First-principles data

Compound	Space group	System	Method	Volume per atom [Å³/atom]	experimental value
rhombohedral Sr2NH	R-3m	uniaxially strained by +1.2% along [11-20]	PBEsol	19.3	-
AlBPSb	P3m1	at 6 GPa	PET-MAD-S 1.6 (machine-learned potential)	18.4	-
AlB2-type NbB2	P6/mmm	-	PBEsol	9.1	-
ThCr2Si2-type Rh2BaAs2	-	-	SCAN	21.1	-
rock salt BaS	-	-	r²SCAN+D3(BJ)	32.9	volume 32.58 Å³/atom (diffraction)
LaIrSi3	I4mm	+2% biaxial strain in the (001) plane	PW91	18.9	unstrained LaIrSi3 (I4mm): volume 17.99 Å³/atom (diffraction)
tetragonal Al2RuTa	I-4m2	-	PBE	15.4	-
hexagonal BN	P-6m2	-	r²SCAN+rVV10	8.8	BN (F-43m): volume 5.91 Å³/atom (diffraction)